Simulation summary

formula	symmetry	system	method	remark	calculated band gap [eV]	expt.
AlBAs$_{2}$	P-3m1, trigonal	-	PBEsol+D3(BJ)	-	0.00	-
ordered Zn$_{0.25}$Cd$_{0.75}$S	Cm, monoclinic	-	PBE+D3(BJ)	-	1.45	-
Cu$_{3}$AsSe$_{4}$	I-42m, tetragonal	+3% uniaxial deformation along [100], cell otherwise fixed	PW91	-	0.00	unstrained Cu3AsSe4 (I-42m): band gap 0.88 eV (298 K)
rhombohedral lanthanum aluminate	R-3c, rhombohedral	ε_[1-100] = +1.6%, uniaxial	HSE06@PBE	-	5.34	unstrained LaAlO3 (R-3c): band gap 5.6 eV (single crystal, optical measurement)
MoTaSe$_{3}$Te	P3m1, trigonal	-1.5% uniaxial deformation along [1-100], cell otherwise fixed	r²SCAN+rVV10	-	0.00	-
AlOsBa$_{2}$S$_{6}$	Fm-3m, cubic	-	DFT (r2SCAN)	-	0.00	-
HfZrO4	P-4m2	-	HSE06@PBE	-	6.27	-
A15 PbV$_{3}$	-	-	DFT (LDA)	-	0.00	band gap 0 eV (A15, a metal, no gap)
D023 hafnium trialuminide	-	ε_[001] = -2%, uniaxial	DFT (LDA)	-	0.00	unstrained HfAl3 (I4/mmm): band gap 0 eV (metallic, no gap)
Ti$_{3}$NbSi$_{2}$Ge$_{2}$	Pm, monoclinic	biaxially strained by +3% in the (001) plane	r²SCAN+D3(BJ)	-	0.00	-
Al$_{3}$P$_{2}$As	P3m1, trigonal	ε_[0001] = +0.75%, uniaxial	GW (G0W0@PBE)	-	1.91	-
BiCa$_{4}$As	I4mm, tetragonal	-	PBE+D3	-	0.00	-
In2Ga2SbAs3	R3m	-	B3LYP	-	0.00	-
Zn$_{2}$MgO$_{3}$	C2/m, monoclinic	ε_[100] = +1.6%, uniaxial	DFT-PBE	-	1.74	Zn2MgO3 (alloy, P63mc): band gap 3.99 eV (film, optical transmission)
HfS$_{2}$ (hafnium disulfide)	-	free-standing 2D crystal	DFT-PBEsol	-	1.11	-
GeS	-	sheet, -0.75% uniaxial strain along a shortest lattice vector	PBE+D3	-	1.77	-
ordered Ge$_{0.75}$Si$_{0.25}$	P3m1, trigonal	biaxially strained by -3% in the (0001) plane	B3PW91	-	1.13	-
ordered MoS$_{0.75}$Te$_{1.25}$	Cm, monoclinic	-3.6% uniaxial deformation along [010], cell otherwise fixed	rVV10	-	0.39	-
AsInS$_{2}$Te	Imm2, orthorhombic	constrained to the ScInS$_{2}$Te lattice	hybrid DFT (HSE06)	-	1.03	-
ordered In$_{0.5}$Ga$_{0.5}$As	P3m1, trigonal	biaxially strained by +0.8% in the (0001) plane	DFT (r2SCAN)	doubtful: the gap is so narrow that the bands may be crossed or inverted	0.14	In0.5Ga0.5As (alloy): band gap 0.8 eV (polycrystal, 100 K, direct, n = 5e16 to 2.5e18 cm-3, photoconductivity)
Fe2CoMnNi4	Pmmm	-	optB88-vdW	-	0.00	-
SrBaTi2O6	P4/mmm	-2% biaxial strain in the (001) plane	DFT-PBEsol	-	1.80	Ba0.5Sr0.5TiO3 (alloy, Pm-3m): optical gap 3.2 eV (film, spin-coated at 8000 rpm on Si(100), annealed 850 C, reflectance Tauc plot)
Zn$_{6}$S$_{5}$Se	P-4m2, tetragonal	ε_[110] = +4.5%, uniaxial	revPBE	-	1.97	-
cubic lanthanum cobaltite	Pm-3m, cubic	pressure: 3 GPa	DFT-PBE	-	0.00	LaCoO3 (rhombohedral distorted perovskite, R-3c) at ambient pressure: band gap 0.6 eV